Computed values

Crystal & Symmetry & System & Functional & Remark & Result & measured \\
\hline
Cu$_3$IrIn$_8$ & Pm$\bar{3}$m, No. 221 & - & optB88-vdW & - & volume 22 Å³/atom & - \\
C6H10N22O4 & P-1 & at 1.5 GPa & TASK & - & calculated energy gap 3.3 eV & - \\
MnAl$_2$B$_2$ & P4/mbm, No. 127 & - & SevenNet-0 (machine-learned potential) & - & incompressibility 202 GPa & - \\
Ca$_2$Ir$_2$Al$_7$Cd & P2/m, No. 10 & - & PET-MAD-S 1.6 (machine-learned potential) & - & lowest optical phonon frequency at Γ (imaginary shown as negative) 60.04 cm-1 & - \\
BaSrAu3 & Amm2 & at 4 GPa & r2SCAN & - & volume 27 Å³/atom & - \\
Fe$_2$Mo & P6$_3$/mmc, No. 194 & - & vdW-DF2 & doubtful & density of states N(E) averaged over approximately E$_F$ ± 0.4 eV 1.161 states/eV per atom; spin polarization ratio near the Fermi energy 12.03 %; largest atomic spin magnetic moment 1.180 Bohr magnetons & - \\
Sc$_5$InGaN$_7$ & R3m, No. 160 & - & PBEsol & doubtful: the gap is so narrow that the bands may be inverted & m$_h$* (harmonic average over directions) 0.480 m_e & - \\
SbAs$_3$Se$_2$Te$_4$ & Pm, No. 6 & - & MACE-MPA-0+D3(BJ) (machine-learned potential) & - & volume 27 Å³/atom & - \\
FePt$_2$Ga & I4/mmm, No. 139 & +1% uniaxial strain along [001] & WC & - & density of states N(E) averaged over approximately E$_F$ ± 0.2 eV 0.703 states/eV per atom; mean carrier speed at the Fermi energy 3.365 10⁵ m/s; spin polarization ratio near the Fermi energy -63.43 %; largest atomic spin magnetic moment 2.849 Bohr magnetons; E(ε) − E(0) 0.600 meV per atom; stress along the uniaxial loading direction (positive for tension) 1.672 GPa & - \\
ordered Zr$_{0.5}$Ti$_{0.5}$S$_2$ & P2/m, No. 10 & -1.5% biaxial strain in the (100) plane & HSE06+D3 & - & length of lattice vector a 5.933 Å; lattice constant b 3.477 Å; c-axis lattice parameter 6.024 Å; density ρ 3.572 g/cm3; average nearest-neighbor distance ⟨d$_{NN}$⟩ 2.436 Å; minimum first-shell coordination distance d$_{min}$ of Ti 2.416 Å & - \\
Pt$_6$In$_8$Si & R$\bar{3}$, No. 148 & - & HSE06 & - & density of states N(E) averaged over approximately E$_F$ ± 0.4 eV 0.199 states/eV per atom & - \\
TiZn$_2$Al$_5$ & C2/m, No. 12 & - & PBEsol & - & volume 16 Å³/atom & - \\
Hf5ZrZn2O2 & Amm2 & at 8 GPa & rev-vdW-DF2 & - & density of states N(E) averaged over approximately E$_F$ ± 0.2 eV 0.632 states/eV per atom & - \\
Sr2Ge3S8 & C2/m & - & GW (G0W0@HSE06) & - & calculated min. direct gap 2.040 eV & - \\
Cd$_2$Sn$_2$SiO$_8$ & C2/m, No. 12 & - & MACE-MPA-0 (machine-learned potential) & - & E$_{form}$ -1.7 eV/atom & - \\
PtNi$_7$Ge$_4$ & P$\bar{3}$m1, No. 164 & - & r2SCAN+rVV10 & - & volume 12 Å³/atom & - \\
Hf$_5$Pd$_2$ & I4/mmm, No. 139 & - & LAK & - & density of states N(E) averaged over approximately E$_F$ ± 0.2 eV 1.028 states/eV per atom & - \\
ordered Hf$_{2.5}$Zr$_{0.5}$N & C2, No. 5 & - & SevenNet-0 (machine-learned potential) & - & incompressibility 160 GPa & - \\
Nb2Mn3Pd & P63/mmc & - & PET-OMat-S (machine-learned potential) & without LO-TO splitting & top zone-centre optical mode 312 cm-1 & - \\
Sc$_2$Cr$_2$CSi$_2$ & C2/m, No. 12 & at 4 GPa & r2SCAN & - & longest Cr bond length in the first coordination shell 1.867 Å; (V − V$_0$)/V$_0$ -2.418 % & - \\
Co$_4$Ga$_3$Ge & P4/mmm, No. 123 & at 10 GPa & HSE06 & - & density of states N(E) averaged over approximately E$_F$ ± 0.2 eV 0.266 states/eV per atom; spin polarization ratio near the Fermi energy -1.45 %; largest atomic spin magnetic moment 0.954 Bohr magnetons & - \\
CsSbTe$_2$ & R3m, No. 160 & - & PBEsol & without LO-TO splitting & top zone-centre optical mode 151 cm-1 & - \\
CrIr$_4$ & I4/m, No. 87 & - & r2SCAN & - & density of states N(E) averaged over approximately E$_F$ ± 0.2 eV 0.893 states/eV per atom & - \\
PaAsSe & P4/nmm, No. 129 & - & MACE-MPA-0 (machine-learned potential) & - & second-order elastic constant C$_{44}$ 52.16 GPa; Poisson's ratio from the Hill-averaged bulk and shear moduli 0.297; polycrystalline longitudinal sound velocity 3.992 km/s; isotropic aggregate V$_S$ 2.145 km/s; θ$_D$ from the mean sound velocity 253.2 K & - \\
Zn2SSe & R3m & at 1.5 GPa & PET-MAD-S 1.6 (machine-learned potential) & - & volume 21 Å³/atom & - \\
LaCrH$_6$ & R$\bar{3}$m, No. 166 & - & r2SCAN+SOC & not the ground state & calculated energy gap 1.2 eV & - \\
Cs$_2$K$_2$HgSb$_2$ & R$\bar{3}$m, No. 166 & - & PBEsol & without LO-TO splitting & top zone-centre optical mode 190 cm-1 & - \\
rhombohedral As & - & - & rVV10 & - & volume 24 Å³/atom & volume 21.33 Å³/atom (78 K, diffraction) \\
TaAu$_3$ & Pm$\bar{3}$m, No. 221 & - & mBEEF & - & density of states N(E) averaged over approximately E$_F$ ± 0.2 eV 1.626 states/eV per atom; mean carrier speed at the Fermi energy 2.132 10⁵ m/s & - \\
YHfFe$_2$CGe$_2$ & Cm, No. 8 & - & LAK & - & density of states N(E) averaged over approximately E$_F$ ± 0.2 eV 0.429 states/eV per atom & - \\
AuNCO & R-3 & - & r2SCAN+D3(BJ) & - & E$_{form}$ 0.4 eV/atom & - \\
ordered Ta$_{0.75}$Nb$_{0.25}$Ru & I4/mmm, No. 139 & +0.8% uniaxial strain along [110] & PET-MAD-S 1.6 (machine-learned potential) & - & E(ε) − E(0) 0.526 meV per atom; stress along the uniaxial loading direction (positive for tension) 1.292 GPa & - \\